Simulation summary

[GLLB-SC] MoO3 in Cmcm: calculated smallest direct gap = 2.023 eV [experiment: MoO3 (orthorhombic alpha-MoO3, Pnma): smallest direct gap 3.2 eV (nanostructure, diffuse reflectance spectroscopy)]
[DFT-LDA] B2 CoHf in Pm-3m, cubic, at 12 GPa (remark: not the ground state): mean Fermi speed = 4.292 10⁵ m/s
[HSE] hexagonal AlYSc2O6 in P-6m2, hexagonal, at 16 GPa: calculated smallest direct gap = 5.301 eV
[GGA-PBEsol] HfMoCN in P3m1: calculated density = 11.40 g/cm^3, ⟨dNN⟩ = 2.197 angstrom, a-axis lattice constant = 2.969 angstrom, unit-cell parameter c = 5.730 angstrom, average nearest-neighbor distance at the 6-coordinate Mo site = 2.169 angstrom
[GFN1-xTB (tight binding)] monoclinic Ru3PbO8 in C2/m, monoclinic, -1% uniaxial strain along [001]: mean atomic volume = 12 Å³/atom
[r²SCAN] trigonal lanthanum lutetium oxide in P3m1, trigonal: mean atomic volume = 15 Å³/atom
[GGA-PBE] tetragonal VAlBa2Se6 in P4/mmm, tetragonal: mean atomic volume = 26 Å³/atom
[r²SCAN] tetragonal Ga2YLaO6 in P4/mmm, tetragonal: shear modulus (VRH average) = 113.7 GPa, modulus of elasticity (Hill average) = 287.7 GPa, C11 = 353.9 GPa, C12 = 133.7 GPa, C13 = 126.4 GPa
[GGA-PBEsol] GeTe in P63/mmc: bulk modulus B = 51 GPa [experiment: GeTe (R3m): bulk modulus 49.9 GPa]
[PET-OMAD-S (machine-learned potential)] orthorhombic GeSi2O6 in C222, orthorhombic, +1.6% biaxial strain in the (010) plane, other dimensions held: ΔE vs. the undeformed cell = 6.365 meV/atom, direction-averaged in-plane stress σip (positive for tension) = 4.254 GPa
[GGA-PBE] niobium diselenide, 2D sheet, +2% uniaxial strain along a shortest lattice vector, other dimensions held: ⟨dNN⟩ = 2.615 angstrom, geometric thickness (center to center of the outermost atoms) = 3.334 angstrom, shortest Nb–neighbor distance in the first coordination shell = 2.615 angstrom, maximum distance from Nb to its first-shell neighbors = 2.628 angstrom
[PBE+D3(BJ)] R-Nb2O5 in C2/m: energy difference ΔE with respect to the C2/c phase = 17.01 meV/atom